When a 2D form of orthorhombic CrMn2O6 in Cmce (2 monolayers) is calculated with LDA+U, the IP is 8.31 eV.

When a 2D form of monoclinic InGa5Te6 in Cm (2 monolayers) is calculated with r2SCAN+D4, the IP is 5.11 eV.

We ran LDA on trigonal Ga2AlSb3 (11-20) in P3m1 (8.8 Å thick film) and found that its IP is 4.72 eV.

We ran HSE06 on trigonal Cd2AsBr (11-20) in P3m1 (9.0 Å thick film) and found that its IP is 5.54 eV.

When rhombohedral InAlPSb (11-20) in R3m (6.4 Å thick film) is calculated with HSE06@PBE, the IP is 5.43 eV.

When a (101) film of PtS (about 9 Å thick, with O for the outermost S) is calculated with PBEsol, the IP is 5.32 eV.

When a sheet of beta-GaSe in P63/mmc (1 layer) is calculated with PBEsol+D3(BJ)+SOC, the IP is 5.84 eV. Experiment gives GaSe (P-6m2) an ionisation energy of 5.4 eV (ultraviolet photoemission in ultrahigh vacuum).

We ran PBEsol on cristobalite-like germanium(IV) selenide (110) in I-42d (8.1 Å thick film) and found that its IP is 6.04 eV.